Relaxed structures from a DFT study of interstitial Pt in GeAsSe (Pnna)

They can include metastable forms and reference structures, such as a clean host or a free molecule. Learned potentials proposed many of the starting structures, and made any amorphous part.

A periodic cell (As16Ge16PtSe16), relaxed in HSE06:
49
Lattice="10.1717 0 0 0 10.1885 0 0 0 11.9088" pbc="T T T"
Pt 1.335 3.288 0.429
Se 2.503 1.309 1.269
Se 7.218 1.564 1.343
Se 0.4 8.513 1.344
Se 5.473 8.51 1.307
As 4.684 4.171 1.598
As 2.895 5.836 1.579
As 8.045 5.909 1.594
As 9.779 4.177 1.785
Ge 1.284 10.133 2.807
Ge 6.354 10.109 2.792
Ge 4.021 7.574 2.942
Ge 3.66 2.469 3.022
Ge 8.577 2.487 3.048
Ge 9.16 7.58 3.005
Ge 6.336 5.077 3.177
Ge 1.296 5.071 3.282
As 4.71 0.771 4.432
As 9.758 0.822 4.385
As 2.942 9.234 4.392
As 8.024 9.252 4.381
Se 2.157 3.352 4.627
Se 5.453 6.696 4.629
Se 7.153 3.451 4.678
Se 0.389 6.706 4.721
Se 9.715 3.54 7.185
Se 4.726 3.567 7.249
Se 7.904 6.738 7.226
Se 2.946 6.735 7.283
As 2.134 0.934 7.45
As 0.388 9.377 7.433
As 7.206 0.903 7.487
As 5.459 9.353 7.499
Ge 8.852 5.154 8.671
Ge 0.971 2.595 8.82
Ge 3.831 5.13 8.759
Ge 6.134 2.599 8.899
Ge 1.479 7.73 8.864
Ge 6.558 7.692 8.929
Ge 8.897 0.049 9.059
Ge 3.785 0.075 9.07
As 1.994 4.294 10.248
As 0.336 6.07 10.232
As 7.224 4.28 10.312
As 5.484 5.999 10.343
Se 4.69 1.681 10.534
Se 9.787 1.682 10.535
Se 8.022 8.629 10.539
Se 2.862 8.683 10.543

A periodic cell (As16Ge16PtSe16, charge -1, net moment 1 μB), relaxed in HSE06:
49
Lattice="10.1717 0 0 0 10.1885 0 0 0 11.9088" pbc="T T T"
Se 1.667 1.921 1.014
Pt 3.513 0.369 1.077
Se 0.481 8.444 1.305
Se 7.203 1.611 1.444
Se 5.244 8.835 1.373
As 4.786 4.249 1.504
As 3.019 5.915 1.541
As 9.757 4.214 1.57
As 8.076 5.96 1.625
Ge 1.452 0.015 2.576
Ge 3.787 2.287 2.721
Ge 6.398 0.002 3.002
Ge 8.707 2.537 3.021
Ge 9.266 7.578 3.014
Ge 1.366 4.97 3.106
Ge 3.97 7.628 3.051
Ge 6.385 5.06 3.166
As 9.933 0.843 4.298
Se 2.321 3.283 4.426
As 8.197 9.274 4.422
As 2.904 9.333 4.471
As 4.721 0.821 4.623
Se 0.487 6.548 4.638
Se 5.522 6.728 4.597
Se 7.328 3.52 4.689
Se 9.841 3.522 7.232
Se 7.947 6.678 7.245
Se 4.654 3.47 7.301
Se 2.941 6.688 7.28
As 7.18 0.862 7.429
As 2.12 0.912 7.513
As 0.405 9.319 7.454
As 5.451 9.296 7.466
Ge 8.873 5.088 8.701
Ge 3.793 5.084 8.788
Ge 6.125 2.518 8.918
Ge 0.995 2.56 8.949
Ge 6.549 7.634 8.926
Ge 1.495 7.66 8.899
Ge 8.852 10.174 9.009
Ge 3.791 0.006 9.079
As 7.228 4.212 10.323
As 0.343 6.003 10.287
As 2.064 4.269 10.367
As 5.493 5.939 10.354
Se 9.648 1.614 10.51
Se 8.017 8.584 10.537
Se 4.677 1.579 10.597
Se 2.879 8.646 10.603

A periodic cell (As16Ge16PtSe16, charge -2), relaxed in HSE06:
49
Lattice="10.1717 0 0 0 10.1885 0 0 0 11.9088" pbc="T T T"
Pt 1.458 3.251 0.398
As 4.589 4.296 1.247
Se 2.554 1.295 1.338
Se 0.364 8.644 1.355
Se 5.449 8.585 1.396
Se 7.093 1.513 1.454
As 2.796 5.925 1.466
As 8.129 5.929 1.484
As 9.783 4.111 1.695
Ge 6.271 5.095 2.891
Ge 3.942 7.571 2.923
Ge 1.306 10.183 2.882
Ge 3.918 2.499 3.044
Ge 8.537 2.503 3.041
Ge 9.167 7.594 2.975
Ge 6.272 10.101 3.015
Ge 1.317 5.002 3.191
As 9.737 0.872 4.418
As 8.067 9.222 4.444
Se 5.416 6.593 4.511
As 2.873 9.135 4.475
Se 2.164 3.323 4.565
Se 7.067 3.567 4.552
Se 0.378 6.63 4.64
As 4.617 0.652 4.718
Se 9.641 3.613 7.236
Se 7.732 6.736 7.326
As 5.555 9.424 7.263
As 2.109 0.981 7.377
As 7.272 0.971 7.436
Se 4.765 3.631 7.378
Se 3.083 6.672 7.365
As 0.41 9.367 7.376
Ge 8.76 5.213 8.747
Ge 0.947 2.615 8.787
Ge 1.529 7.735 8.808
Ge 3.855 0.068 8.87
Ge 6.2 2.573 8.947
Ge 8.909 0.01 9.021
Ge 3.909 5.133 8.989
Ge 6.335 7.747 9.096
As 1.921 4.319 10.242
As 0.321 6.153 10.219
As 7.299 4.174 10.445
Se 2.934 8.724 10.433
Se 4.728 1.556 10.483
Se 9.863 1.608 10.512
Se 8.133 8.612 10.546
As 5.514 5.824 10.723

A periodic cell (As16Ge16PtSe16, charge -3, net moment 1 μB), relaxed in HSE06:
49
Lattice="10.1717 0 0 0 10.1885 0 0 0 11.9088" pbc="T T T"
Se 1.769 2.016 0.898
Se 5.394 8.705 1.141
Se 7.326 1.642 1.262
Se 0.536 8.482 1.288
As 9.778 4.302 1.411
As 4.709 4.373 1.504
As 8.028 6.028 1.535
As 3.029 6.131 1.7
Ge 1.596 0.074 2.51
Ge 3.58 2.372 2.476
Ge 6.513 10.13 2.664
Ge 8.795 2.577 2.864
Ge 9.246 7.62 2.934
Pt 4.109 10.134 2.93
Ge 1.33 4.987 3.058
Ge 6.386 5.122 3.131
Ge 3.86 7.716 3.438
As 10.043 0.869 4.169
As 8.231 9.384 4.283
Se 2.276 3.246 4.36
Se 7.386 3.512 4.554
Se 0.244 6.399 4.618
Se 5.607 6.723 4.694
As 2.342 8.857 5.032
As 3.914 0.589 5.341
As 5.402 9.466 7.094
Se 2.997 6.708 7.243
Se 4.685 3.532 7.282
Se 9.91 3.595 7.322
As 7.255 0.899 7.401
Se 7.928 6.764 7.39
As 0.385 9.315 7.509
As 2.018 0.968 7.598
Ge 6.169 2.548 8.846
Ge 3.823 5.107 8.844
Ge 8.885 5.152 8.775
Ge 1.547 7.632 8.878
Ge 3.853 10.179 8.916
Ge 0.958 2.579 9.093
Ge 6.414 7.755 9.054
Ge 8.802 10.11 9.099
As 7.262 4.166 10.339
As 0.41 6.026 10.346
As 5.541 5.862 10.433
Se 4.769 1.524 10.464
As 2.118 4.258 10.463
Se 3.031 8.584 10.466
Se 9.556 1.616 10.574
Se 8.127 8.496 10.661

A periodic cell (As16Ge16PtSe16, charge -4), relaxed in HSE06 with forces of up to 0.10 eV/Å left:
49
Lattice="10.1717 0 0 0 10.1885 0 0 0 11.9088" pbc="T T T"
Se 1.773 1.986 0.916
Se 5.399 8.855 0.92
Se 7.383 1.689 1.261
Se 0.541 8.476 1.323
As 9.802 4.299 1.432
As 4.695 4.432 1.51
As 8.042 6.012 1.543
As 3.05 6.212 1.764
Ge 3.64 2.359 2.418
Ge 6.567 10.08 2.528
Ge 1.656 0.035 2.567
Ge 8.837 2.575 2.889
Pt 4.191 10.108 2.876
Ge 9.256 7.59 2.951
Ge 1.37 4.985 3.061
Ge 6.381 5.131 3.141
Ge 3.763 7.81 3.576
As 10.063 0.833 4.18
As 8.22 9.384 4.235
Se 2.314 3.212 4.321
Se 7.398 3.511 4.556
Se 0.216 6.332 4.635
Se 5.602 6.739 4.691
As 2.211 8.751 5.205
As 3.828 0.488 5.257
As 5.356 9.478 7.031
Se 2.983 6.707 7.243
Se 4.691 3.549 7.266
As 7.247 0.857 7.426
Se 9.915 3.614 7.36
Se 7.912 6.771 7.398
As 0.347 9.332 7.519
As 1.973 0.996 7.58
Ge 6.175 2.556 8.821
Ge 8.888 5.181 8.798
Ge 3.83 0.021 8.866
Ge 3.814 5.103 8.853
Ge 1.536 7.642 8.871
Ge 0.944 2.565 9.129
Ge 6.417 7.791 9.078
Ge 8.806 10.079 9.15
As 7.258 4.167 10.336
Se 4.73 1.564 10.418
As 5.546 5.87 10.421
As 0.431 6.027 10.364
Se 3.022 8.627 10.437
As 2.128 4.229 10.485
Se 9.517 1.632 10.595
Se 8.207 8.401 10.68

A periodic cell (As16Ge16PtSe16, charge +5, net moment 1 μB), relaxed in HSE06:
49
Lattice="10.1717 0 0 0 10.1885 0 0 0 11.9088" pbc="T T T"
As 9.06 4.978 0.225
Pt 0.45 3.221 0.886
Se 7.213 1.464 1.327
As 7.265 6.815 1.323
Se 2.233 1.471 1.388
Se 0.554 8.469 1.416
As 3.069 5.919 1.519
As 4.732 4.092 1.575
Se 5.451 8.527 1.63
Ge 9.02 2.352 2.543
Ge 1.286 4.695 2.707
Ge 8.974 7.75 2.81
Ge 6.442 0.024 3.041
Ge 6.339 5.236 3.016
Ge 1.329 10.078 2.957
Ge 3.645 2.498 3.087
Ge 3.981 7.452 3.269
Se 7.97 3.895 4.125
Se 10.006 5.998 4.123
As 9.826 0.928 4.397
Se 2.083 3.476 4.549
As 8.167 9.303 4.514
As 4.689 0.852 4.553
As 2.964 9.253 4.577
Se 5.429 6.441 4.816
Se 9.917 3.424 7.244
Se 7.954 6.734 7.233
Se 4.825 3.503 7.634
Se 2.643 6.368 7.639
As 2.251 0.88 7.729
As 7.303 0.908 7.706
As 0.506 9.329 7.715
As 5.538 9.368 7.703
Ge 8.933 5.087 8.522
Ge 1.032 2.538 9.035
Ge 6.658 7.651 9.026
Ge 3.87 5.031 9.134
Ge 1.596 7.764 9.221
Ge 6.167 2.411 9.254
Ge 8.958 10.143 9.269
Ge 3.895 0.006 9.352
As 7.361 4.365 10.278
As 0.337 5.829 10.258
Se 9.613 1.816 10.65
As 2.022 4.116 10.629
As 5.567 6.073 10.585
Se 8.142 8.483 10.688
Se 3.127 8.507 10.831
Se 4.695 1.606 10.899

A periodic cell (As16Ge16PtSe16, charge +6), relaxed in HSE06 with forces of up to 0.14 eV/Å left:
49
Lattice="10.1717 0 0 0 10.1885 0 0 0 11.9088" pbc="T T T"
As 9.069 4.964 0.198
Pt 0.479 3.172 0.805
As 7.202 6.866 1.278
Se 2.254 1.41 1.371
Se 7.124 1.579 1.456
As 3.099 5.936 1.531
Se 0.613 8.355 1.535
As 4.743 4.071 1.585
Se 5.426 8.575 1.648
Ge 9.103 2.292 2.477
Ge 1.334 4.611 2.608
Ge 8.882 7.803 2.776
Ge 6.303 5.316 2.994
Ge 1.345 10.067 2.998
Ge 6.417 0.035 3.113
Ge 3.637 2.467 3.091
Ge 3.982 7.469 3.305
Se 8.179 4.127 4.039
Se 9.832 5.828 4.015
As 9.827 0.937 4.412
Se 2.055 3.466 4.525
As 4.666 0.861 4.617
As 2.96 9.25 4.639
As 8.168 9.309 4.554
Se 5.454 6.474 4.845
Se 9.901 3.416 7.227
Se 7.976 6.769 7.239
Se 4.823 3.486 7.629
Se 2.626 6.341 7.641
As 2.257 0.872 7.733
As 7.312 0.899 7.718
As 0.515 9.32 7.721
As 5.535 9.371 7.717
Ge 8.934 5.092 8.503
Ge 1.024 2.535 9.012
Ge 6.662 7.66 9.035
Ge 3.885 5.025 9.12
Ge 1.604 7.756 9.225
Ge 6.172 2.409 9.254
Ge 8.972 10.126 9.277
Ge 3.895 0.008 9.37
As 0.336 5.824 10.242
As 7.365 4.368 10.258
Se 9.576 1.853 10.629
As 2.011 4.103 10.614
As 5.567 6.07 10.578
Se 8.154 8.477 10.703
Se 3.128 8.496 10.839
Se 4.706 1.611 10.907

A periodic cell (As16Ge16PtSe16, charge -4), relaxed in HSE06:
49
Lattice="10.1717 0 0 0 10.1885 0 0 0 11.9088" pbc="T T T"
Pt 1.325 6.04 0.225
Se 6.532 2.27 0.762
As 9.964 4.526 1.425
Se 5.605 8.79 1.435
As 4.588 4.132 1.499
As 8.099 6.085 1.533
Se 1.924 1.585 1.726
Se 0.261 8.749 1.731
As 2.892 5.929 2.016
Ge 8.343 1.926 2.309
Ge 6.421 4.955 2.934
Ge 6.623 0.138 3.019
Ge 4.165 7.777 2.995
Ge 3.59 2.543 3.108
Ge 9.006 7.593 3.229
Ge 1.154 0.022 3.356
Ge 1.153 5.022 3.435
Se 7.44 3.3 4.242
As 4.801 0.943 4.517
Se 5.499 6.502 4.513
As 3.14 9.33 4.582
As 7.813 9.007 4.792
Se 2.25 3.488 4.854
Se 0.227 6.602 4.883
As 9.546 0.6 5.008
As 0.459 9.494 6.99
As 2.293 0.957 7.107
Se 9.67 3.423 7.108
Se 7.941 6.645 7.202
Se 4.991 3.672 7.297
Se 3.098 6.877 7.349
As 7.148 0.952 7.528
As 5.532 9.318 7.489
Ge 1.163 2.533 8.554
Ge 8.744 4.96 8.678
Ge 9.032 0.007 8.771
Ge 3.94 5.207 8.757
Ge 6.647 7.641 8.921
Ge 3.581 9.946 8.914
Ge 6.057 2.509 9.084
Ge 1.668 8 9.058
As 0.521 5.869 9.849
As 2.186 4.13 10.09
Se 10.068 1.486 10.294
Se 4.353 1.506 10.377
As 5.58 5.977 10.438
Se 8.307 8.587 10.354
As 7.273 4.143 10.517
Se 2.866 7.707 11.124

A periodic cell (As16Ge16PtSe16, charge +4), relaxed in DD-RSH-CAM with forces of up to 0.12 eV/Å left:
49
Lattice="10.1717 0 0 0 10.1885 0 0 0 11.9088" pbc="T T T"
As 9.044 4.997 0.263
Pt 0.415 3.282 0.995
Se 7.322 1.35 1.225
Se 0.474 8.598 1.304
Se 2.208 1.532 1.422
As 7.316 6.771 1.373
As 3.053 5.907 1.478
As 4.73 4.107 1.557
Se 5.471 8.502 1.627
Ge 8.944 2.371 2.613
Ge 1.275 4.792 2.809
Ge 9.054 7.75 2.821
Ge 1.314 10.083 2.927
Ge 6.464 0.034 2.994
Ge 3.656 2.531 3.093
Ge 6.355 5.161 3.052
Ge 3.971 7.434 3.234
Se 7.732 3.643 4.21
Se 0.055 6.232 4.214
As 9.83 0.916 4.407
As 4.711 0.856 4.523
As 2.963 9.251 4.537
As 8.162 9.298 4.496
Se 2.131 3.516 4.588
Se 5.377 6.397 4.802
Se 7.929 6.688 7.204
Se 9.92 3.419 7.252
Se 4.829 3.508 7.636
Se 2.652 6.388 7.624
As 2.25 0.884 7.715
As 7.285 0.909 7.683
As 0.506 9.325 7.685
As 5.529 9.358 7.663
Ge 8.926 5.078 8.529
Ge 1.035 2.533 9.05
Ge 6.655 7.64 8.993
Ge 3.854 5.035 9.134
Ge 1.59 7.766 9.214
Ge 8.952 10.152 9.24
Ge 3.901 0.001 9.332
Ge 6.165 2.407 9.259
As 7.354 4.368 10.3
As 0.336 5.825 10.271
As 2.039 4.123 10.639
As 5.558 6.086 10.581
Se 9.666 1.742 10.67
Se 8.136 8.479 10.651
Se 3.13 8.509 10.819
Se 4.691 1.591 10.899

A periodic cell (As16Ge16PtSe16, charge +3, net moment 1 μB), relaxed in DD-RSH-CAM:
49
Lattice="10.1717 0 0 0 10.1885 0 0 0 11.9088" pbc="T T T"
As 9.165 4.977 0.376
Pt 0.541 3.352 1.173
Se 7.384 1.428 1.259
As 7.519 6.656 1.317
Se 0.553 8.572 1.343
Se 2.259 1.53 1.478
As 3.118 5.908 1.509
Se 5.503 8.565 1.542
As 4.777 4.091 1.572
Ge 9.021 2.391 2.683
Ge 9.127 7.72 2.847
Ge 6.486 0.033 2.949
Ge 1.36 4.88 2.937
Ge 6.449 5.145 3.02
Ge 1.371 10.069 2.968
Ge 3.701 2.539 3.14
Ge 4.088 7.505 3.17
Se 7.8 3.669 4.262
Se 0.139 6.309 4.339
As 9.856 0.869 4.437
As 4.767 0.845 4.537
As 8.159 9.277 4.476
As 3.037 9.236 4.561
Se 2.213 3.54 4.669
Se 5.512 6.466 4.733
Se 7.938 6.64 7.24
Se 9.874 3.437 7.322
Se 4.582 3.474 7.515
As 7.197 0.907 7.59
Se 2.54 6.418 7.58
As 0.42 9.33 7.647
As 5.475 9.324 7.601
As 2.173 0.882 7.676
Ge 8.815 5.025 8.657
Ge 6.6 7.621 8.954
Ge 1.001 2.504 9.084
Ge 6.047 2.468 9.09
Ge 3.75 5.04 9.056
Ge 8.858 0.006 9.179
Ge 1.483 7.773 9.196
Ge 3.843 10.167 9.262
As 0.285 5.836 10.331
As 7.194 4.269 10.352
As 5.484 6.042 10.486
As 2.006 4.131 10.643
Se 8.057 8.511 10.599
Se 9.674 1.64 10.687
Se 4.682 1.57 10.786
Se 3.036 8.537 10.774

A periodic cell (As16Ge16PtSe16, charge +2), relaxed in DD-RSH-CAM:
49
Lattice="10.1717 0 0 0 10.1885 0 0 0 11.9088" pbc="T T T"
Pt 1.434 6.205 0.196
Se 7.17 1.515 1.239
Se 0.378 8.261 1.194
Se 5.395 8.456 1.244
Se 2.194 1.382 1.287
As 8.056 5.706 1.526
As 4.648 4.027 1.585
As 9.871 4.071 1.606
As 2.929 5.715 1.987
Ge 1.361 9.908 2.721
Ge 6.322 10.068 2.702
Ge 8.668 2.341 2.888
Ge 3.532 2.342 2.998
Ge 9.091 7.388 2.951
Ge 4.142 7.554 3.024
Ge 6.386 4.87 3.144
Ge 1.158 4.843 3.435
As 9.792 0.63 4.24
As 7.992 9.132 4.26
As 4.722 0.734 4.402
As 2.978 9.166 4.421
Se 7.295 3.273 4.606
Se 5.556 6.532 4.6
Se 0.28 6.585 4.721
Se 2.155 3.201 4.752
Se 3.003 6.84 7.141
Se 7.865 6.72 7.228
Se 9.848 3.54 7.355
Se 4.663 3.585 7.356
As 0.443 9.64 7.438
As 7.24 1.034 7.582
As 2.227 1.152 7.615
As 5.532 9.443 7.558
Ge 8.703 5.107 8.673
Ge 3.903 5.334 8.711
Ge 1.58 7.915 8.699
Ge 6.07 2.643 9.029
Ge 6.619 7.757 8.962
Ge 8.931 0.152 9.144
Ge 1.01 2.664 9.127
Ge 3.855 0.112 9.157
As 0.302 6.268 9.938
As 2.051 4.654 10.221
As 7.167 4.348 10.417
As 5.478 6.126 10.4
Se 2.908 8.627 10.518
Se 8.142 8.629 10.555
Se 4.692 1.676 10.692
Se 9.747 1.716 10.73

A periodic cell (As16Ge16PtSe16, charge +1, net moment 1 μB), relaxed in DD-RSH-CAM:
49
Lattice="10.1717 0 0 0 10.1885 0 0 0 11.9088" pbc="T T T"
Pt 1.403 6.245 0.228
Se 2.179 1.454 1.34
Se 7.207 1.535 1.254
Se 0.357 8.391 1.252
Se 5.411 8.49 1.282
As 8.069 5.782 1.545
As 4.664 4.079 1.623
As 9.887 4.146 1.602
As 2.964 5.782 1.973
Ge 6.337 10.111 2.73
Ge 1.319 9.998 2.783
Ge 8.685 2.406 2.902
Ge 3.539 2.404 3.035
Ge 9.094 7.482 2.966
Ge 4.14 7.599 3.061
Ge 6.397 4.944 3.161
Ge 1.194 4.917 3.421
As 9.764 0.713 4.318
As 7.987 9.193 4.319
As 4.713 0.764 4.412
As 2.957 9.21 4.452
Se 7.292 3.334 4.609
Se 5.576 6.597 4.635
Se 0.287 6.636 4.721
Se 2.141 3.262 4.768
Se 3.021 6.776 7.14
Se 7.876 6.694 7.234
Se 4.693 3.536 7.345
Se 9.773 3.479 7.265
As 0.42 9.522 7.393
As 2.212 1.027 7.513
As 5.525 9.394 7.54
As 7.235 0.981 7.567
Ge 8.73 5.057 8.651
Ge 3.854 5.244 8.728
Ge 1.554 7.809 8.68
Ge 1.043 2.631 8.973
Ge 6.079 2.588 9.026
Ge 6.607 7.717 8.958
Ge 3.824 0.06 9.118
Ge 8.943 0.089 9.105
As 0.324 6.157 9.957
As 2.073 4.498 10.282
As 7.179 4.305 10.397
As 5.474 6.068 10.375
Se 2.87 8.585 10.493
Se 9.822 1.665 10.627
Se 8.11 8.616 10.551
Se 4.675 1.615 10.666

A periodic cell (As16Ge16PtSe16), relaxed in DD-RSH-CAM:
49
Lattice="10.1717 0 0 0 10.1885 0 0 0 11.9088" pbc="T T T"
Pt 1.333 3.28 0.429
Se 2.506 1.299 1.276
Se 7.217 1.566 1.344
Se 0.401 8.513 1.342
Se 5.475 8.511 1.306
As 4.686 4.171 1.596
As 2.9 5.844 1.578
As 8.044 5.909 1.591
As 9.773 4.176 1.776
Ge 1.287 10.128 2.811
Ge 6.354 10.11 2.793
Ge 4.025 7.576 2.945
Ge 3.66 2.466 3.022
Ge 9.161 7.58 3.005
Ge 8.576 2.489 3.051
Ge 6.336 5.077 3.181
Ge 1.293 5.069 3.278
As 4.711 0.771 4.442
As 9.76 0.823 4.392
As 2.943 9.232 4.405
As 8.024 9.251 4.389
Se 2.157 3.354 4.627
Se 5.453 6.696 4.633
Se 7.151 3.451 4.682
Se 0.391 6.705 4.72
Se 9.715 3.543 7.183
Se 4.726 3.567 7.245
Se 7.903 6.738 7.223
Se 2.949 6.742 7.275
As 2.135 0.937 7.446
As 0.389 9.376 7.424
As 7.204 0.905 7.48
As 5.457 9.351 7.492
Ge 8.85 5.154 8.671
Ge 0.97 2.6 8.821
Ge 3.827 5.132 8.751
Ge 6.13 2.6 8.9
Ge 1.485 7.73 8.861
Ge 6.558 7.692 8.929
Ge 8.895 0.046 9.054
Ge 3.786 0.075 9.072
As 0.338 6.071 10.234
As 2 4.297 10.251
As 7.223 4.28 10.32
As 5.478 5.999 10.346
Se 4.69 1.681 10.538
Se 9.779 1.678 10.527
Se 8.025 8.628 10.539
Se 2.864 8.682 10.544

A periodic cell (As16Ge16PtSe16, charge -1, net moment 1 μB), relaxed in DD-RSH-CAM:
49
Lattice="10.1717 0 0 0 10.1885 0 0 0 11.9088" pbc="T T T"
Se 1.675 1.912 1.034
Pt 3.516 0.361 1.092
Se 0.482 8.447 1.305
Se 7.197 1.613 1.443
Se 5.253 8.826 1.375
As 4.783 4.25 1.494
As 3.017 5.918 1.534
As 9.76 4.208 1.568
As 8.077 5.958 1.615
Ge 1.443 0.016 2.586
Ge 3.783 2.293 2.723
Ge 6.394 0.003 3.001
Ge 8.702 2.535 3.024
Ge 9.265 7.576 3.011
Ge 1.367 4.972 3.107
Ge 3.973 7.629 3.05
Ge 6.383 5.06 3.161
As 9.925 0.841 4.311
Se 2.326 3.292 4.434
As 8.189 9.268 4.427
As 2.9 9.333 4.476
As 4.718 0.824 4.628
Se 0.484 6.549 4.64
Se 5.521 6.725 4.599
Se 7.327 3.524 4.691
Se 9.837 3.523 7.234
Se 7.947 6.677 7.245
Se 4.655 3.477 7.295
Se 2.938 6.682 7.273
As 7.186 0.864 7.42
As 0.404 9.321 7.447
As 2.12 0.915 7.507
As 5.456 9.297 7.452
Ge 8.871 5.089 8.704
Ge 3.794 5.087 8.789
Ge 6.124 2.521 8.911
Ge 6.549 7.636 8.925
Ge 1.496 7.659 8.892
Ge 0.994 2.562 8.95
Ge 8.854 10.177 9.012
Ge 3.796 0.005 9.071
As 7.226 4.21 10.331
As 0.344 6.007 10.292
As 2.065 4.271 10.374
As 5.493 5.941 10.361
Se 9.649 1.616 10.515
Se 8.02 8.584 10.538
Se 4.687 1.576 10.589
Se 2.888 8.634 10.588

A periodic cell (As16Ge16PtSe16, charge -2), relaxed in DD-RSH-CAM with forces of up to 0.11 eV/Å left:
49
Lattice="10.1717 0 0 0 10.1885 0 0 0 11.9088" pbc="T T T"
Pt 1.456 3.244 0.4
Se 2.556 1.285 1.346
As 4.594 4.296 1.252
Se 0.366 8.643 1.355
Se 5.452 8.583 1.395
Se 7.09 1.517 1.456
As 2.804 5.93 1.465
As 8.127 5.93 1.479
As 9.773 4.109 1.685
Ge 6.274 5.094 2.898
Ge 3.947 7.572 2.926
Ge 1.308 10.18 2.887
Ge 3.914 2.499 3.042
Ge 8.534 2.506 3.046
Ge 9.168 7.594 2.975
Ge 6.272 10.102 3.015
Ge 1.313 4.998 3.183
As 9.738 0.875 4.426
As 8.068 9.221 4.45
Se 5.417 6.591 4.516
As 2.873 9.131 4.485
Se 2.159 3.323 4.564
Se 7.064 3.565 4.56
Se 0.381 6.625 4.636
As 4.615 0.656 4.72
Se 9.639 3.615 7.232
Se 7.733 6.739 7.323
As 5.555 9.421 7.259
As 2.111 0.984 7.375
As 7.271 0.973 7.431
Se 4.765 3.632 7.375
Se 3.086 6.68 7.356
As 0.413 9.366 7.368
Ge 8.76 5.214 8.746
Ge 0.944 2.619 8.787
Ge 1.535 7.736 8.805
Ge 3.857 0.066 8.873
Ge 6.196 2.574 8.947
Ge 8.906 0.004 9.014
Ge 3.905 5.138 8.983
Ge 6.337 7.748 9.094
As 1.925 4.321 10.248
As 0.323 6.155 10.22
As 7.297 4.178 10.449
Se 2.939 8.719 10.435
Se 4.729 1.554 10.488
Se 9.851 1.604 10.503
Se 8.136 8.608 10.547
As 5.513 5.83 10.722

A periodic cell (As16Ge16PtSe16, charge -3, net moment 1 μB), relaxed in DD-RSH-CAM with forces of up to 0.13 eV/Å left:
49
Lattice="10.1717 0 0 0 10.1885 0 0 0 11.9088" pbc="T T T"
Se 1.755 2.018 0.9
Se 5.41 8.68 1.151
Se 7.334 1.64 1.261
Se 0.524 8.492 1.29
As 9.77 4.304 1.407
As 4.709 4.376 1.496
As 8.025 6.032 1.529
As 3.022 6.13 1.69
Ge 1.592 0.076 2.519
Ge 3.572 2.374 2.469
Ge 6.503 10.135 2.662
Ge 8.801 2.574 2.864
Ge 9.239 7.625 2.937
Pt 4.107 10.142 2.917
Ge 1.324 4.985 3.054
Ge 6.388 5.12 3.129
Ge 3.855 7.724 3.419
As 10.044 0.874 4.18
Se 2.266 3.239 4.347
As 8.227 9.399 4.282
Se 7.395 3.515 4.551
Se 0.24 6.397 4.615
Se 5.592 6.723 4.683
As 2.333 8.849 5.023
As 3.898 0.588 5.325
As 5.398 9.438 7.109
Se 3.006 6.72 7.239
Se 4.684 3.533 7.284
Se 9.912 3.59 7.332
As 7.243 0.882 7.41
Se 7.93 6.767 7.386
As 0.399 9.311 7.498
As 2.039 0.962 7.596
Ge 3.822 5.112 8.844
Ge 8.889 5.156 8.778
Ge 6.167 2.548 8.852
Ge 1.557 7.631 8.882
Ge 3.86 10.174 8.935
Ge 0.966 2.572 9.096
Ge 6.427 7.762 9.053
Ge 8.816 10.109 9.097
As 7.265 4.17 10.345
As 5.545 5.874 10.435
As 0.414 6.026 10.353
Se 4.765 1.534 10.473
As 2.121 4.254 10.469
Se 3.04 8.574 10.478
Se 9.557 1.617 10.574
Se 8.129 8.504 10.666

A periodic cell (As16Ge16PtSe16, charge -4), relaxed in DD-RSH-CAM with forces of up to 0.10 eV/Å left:
49
Lattice="10.1717 0 0 0 10.1885 0 0 0 11.9088" pbc="T T T"
Se 1.769 1.982 0.916
Se 5.407 8.839 0.922
Se 7.377 1.688 1.261
Se 0.536 8.481 1.323
As 9.801 4.298 1.425
As 4.694 4.432 1.502
As 8.04 6.014 1.537
As 3.048 6.214 1.753
Ge 3.639 2.358 2.417
Ge 6.563 10.077 2.528
Ge 1.65 0.035 2.575
Ge 8.831 2.577 2.889
Pt 4.19 10.106 2.873
Ge 9.253 7.593 2.952
Ge 1.371 4.985 3.06
Ge 6.379 5.13 3.14
Ge 3.77 7.808 3.567
As 10.056 0.838 4.189
As 8.214 9.386 4.244
Se 2.316 3.212 4.321
Se 7.395 3.513 4.559
Se 0.214 6.333 4.635
Se 5.604 6.741 4.691
As 2.213 8.749 5.196
As 3.836 0.485 5.251
As 5.36 9.469 7.039
Se 2.984 6.706 7.243
Se 4.694 3.55 7.264
As 7.248 0.856 7.424
Se 9.913 3.616 7.359
Se 7.914 6.776 7.395
As 0.352 9.332 7.507
As 1.981 0.998 7.575
Ge 6.175 2.557 8.824
Ge 8.888 5.185 8.799
Ge 3.834 0.02 8.875
Ge 3.812 5.101 8.852
Ge 1.539 7.643 8.872
Ge 0.942 2.563 9.128
Ge 6.423 7.794 9.08
Ge 8.811 10.076 9.149
As 7.256 4.172 10.341
Se 4.731 1.567 10.425
As 5.541 5.876 10.425
As 0.431 6.029 10.37
Se 3.023 8.624 10.443
As 2.128 4.227 10.49
Se 9.512 1.634 10.595
Se 8.213 8.398 10.684
